DFT results

[DFT (PBEsol)] Zr3Mn8Si (No. 156), uniaxially strained by +1.2% along [0001]: calculated band gap Eg = 0.00 eV
[DFT (PBE)] CSn3 (No. 115): E_form = 0.66 eV per atom
[DFT (PBE)] wurtzite MgS (P63mc), +1.6% biaxial strain in the (0001) plane: strain energy = 3.044 meV/atom, mean in-plane stress σ∥ (positive = tensile) = 1.390 GPa
[r2SCAN meta-GGA] AgCuCoSn (Pmm2): density of states within about 0.2 eV of the Fermi energy = 0.378 states/eV per atom
[DFT (PBE)] wurtzite CdSe (P63mc): arithmetic mean of the Voigt and Reuss shear moduli = 14.91 GPa, E_Hill = 40.32 GPa, single-crystal elastic constant C11 = 66.55 GPa, single-crystal elastic constant C12 = 37.95 GPa, single-crystal elastic constant C13 = 31.18 GPa [expt.: shear modulus 15.3 GPa, Young's modulus 42.17 GPa (polycrystal, 295 K, from pulse-echo speeds of sound), C11 74.6 GPa (hexagonal, 298 K, ultrasound), C12 45.2 GPa (hexagonal, point group 6mm, single crystal), C13 39.3 GPa (hexagonal, point group 6mm, single crystal)]
[PET-OMat-S+D3(BJ) (machine-learned potential)] stannite Cu2CdSnS4 (I-42m) (remark: without LO-TO splitting): highest Γ-point phonon frequency = 344 1/cm
[DFT (PBEsol)] Bi2S3, ultrathin sheet, uniaxial Δa/a0 = +1.5%, with a the shortest lattice vector: calculated band gap Eg = 0.95 eV
[HSE06 hybrid DFT] diamond (C), -3% biaxial strain parallel to (001): calculated band gap Eg = 4.99 eV [expt.: C (diamond, Fd-3m): band gap 5.47 eV (undoped)]
[r2SCAN meta-GGA] Sn2CGe (P-4m2): single-crystal elastic constant C33 = 130.2 GPa, single-crystal elastic constant C44 = 58.90 GPa, Poisson's ratio νH in the Hill approximation = 0.256, empirical Vickers hardness estimate = 7.045 GPa, speed of sound (longitudinal, polycrystalline) = 4.827 km s⁻¹, speed of sound (shear waves, polycrystal) = 2.763 km s⁻¹
[r2SCAN meta-GGA] HfTiN2 (Pmmn), -0.75% biaxial strain in the (001) plane: density of states within about 0.2 eV of the Fermi energy = 0.353 states/eV per atom
[DFT (PBEsol)] TiO2(B) (C2/m), +1.2% biaxial strain in the (010) plane: strain energy = 3.206 meV/atom, mean in-plane stress σ∥ (positive = tensile) = 3.776 GPa
[MACE-MPA-0+D3(BJ) (machine-learned potential)] InGa2Al2N5 (No. 160): lowest zone-center optical phonon frequency (negative if imaginary) = 72.39 1/cm